Calculated properties

Sr₂Y₄Au₄ZnAgIn₆ (Imm2) was studied in SevenNet-l3i5 (machine-learned potential), where its volume equals 24.4 Å³/atom.

TiSnVS₆ (titanium tin vanadium sulfide) (P-31c) was studied in r²SCAN+rVV10, where its largest spin moment on one atom equals 1.168 μB.

Within HLE16, Ge₂ZnO₃ (P2₁/m) is found to have a hole mass (harmonic mean over directions) of 1.201 m_e.

Within DFT-r2SCAN, In₆AlAs₆P (R3m) is found to have an electron effective mass of 0.03 m_e.

When C30H15IN9 (P1) at ambient pressure is measured, the volume is 12.48 Å³/atom (293 K, diffraction). C₃₀H₁₅IN₉ (P1) (at 1 GPa) was studied in vdW-DF2 (remark: doubtful: the cell isn't fully relaxed), where its volume equals 11.6 Å³/atom.

Within DFT-HSE06, rhombohedral silver bismuth diselenide (at 1.5 GPa) is found to have an onset of strong absorption (10 per μm) of 1.918 eV, a reflectance at 589 nm of 47.53 %, a refractive index at 589 nm of 5.292, an extinction coefficient at 589 nm of 0.868, a refractive index at 193 nm of 0.975 and an extinction coefficient at 193 nm of 1.566.

NiAg₃Al₃ intermetallic (R3m) was studied in EAM (force field), where its shear modulus (Hill average) equals 33.78 GPa, its Young's modulus (Hill average) equals 91.61 GPa, its elastic constant C11 equals 168.0 GPa, its elastic constant C12 equals 87.86 GPa, its elastic constant C13 equals 74.77 GPa and its elastic constant C33 equals 146.6 GPa.

Experimentally, Co (Fm-3m) has a volume of 11.13 Å³/atom (291 K, diffraction). Co (cobalt metal) (Im-3m) was studied in EAM (force field), where its volume equals 11.2 Å³/atom.

Within MACE-MPA-0 (machine-learned potential), TaCoNiAl₅ intermetallic (Pmm2) is found to have a volume of 13.9 Å³/atom.

When unstrained CuMnO2 (triclinic low-temperature crednerite (C-1 setting), P-1) is measured, the ordered moment is 3.03 μB (for Mn, 4 K, neutron powder diffraction). CuMnO₂ (copper manganese oxide) (P-1) (under biaxial strain of +1% in the (001) plane) was studied in DFT-r2SCAN, where its hole mass (harmonic mean over directions) equals 2.055 m_e, its largest spin moment on one atom equals 3.713 μB, its energy relative to the unstrained cell equals 1.196 meV/atom and its mean in-plane stress, positive in tension equals 1.978 GPa.

SrLa₂FeO₅ (strontium lanthanum iron oxide) (I4/mcm) was studied in PBE+U, where its magnetic moment equals 0.44 μB/atom.

Within DFT-PBEsol, Zn2PtO4 (Imma) (Imma order with 62% unlike pairs) is found to have a formation energy of -0.72 eV/atom.